{"compound": "Sc3Al5", "space_group": "Cmcm", "method": "r2SCAN", "atomic volume [Å³/atom]": 18.7}
{"compound": "CsPaTe2Cl", "space_group": "P21/m", "method": "r2SCAN+rVV10", "atomic volume [Å³/atom]": 39.8}
{"compound": "cubic Ta₆PtSb", "space_group": "Pm-3", "method": "r2SCAN", "atomic volume [Å³/atom]": 17.8}
{"compound": "monoclinic Pt₄Cu₃Ga₂", "space_group": "C2/m", "method": "r2SCAN", "atomic volume [Å³/atom]": 13.7}
{"compound": "tetragonal AcRhAsN", "space_group": "P4/nmm", "method": "r2SCAN", "atomic volume [Å³/atom]": 18.1}
{"compound": "tetragonal La₂TiPt₃Ga₄", "space_group": "P-4m2", "method": "r2SCAN", "atomic volume [Å³/atom]": 19.8}
{"compound": "triclinic C₂₀H₂₂N₂O", "space_group": "P1", "method": "r2SCAN+rVV10", "atomic volume [Å³/atom]": 9.0, "experimental value": "volume = 9.68 Å³/atom (296 K, diffraction)"}
{"compound": "Li4CoO4", "space_group": "P-1", "method": "r2SCAN+U", "atomic volume [Å³/atom]": 9.8}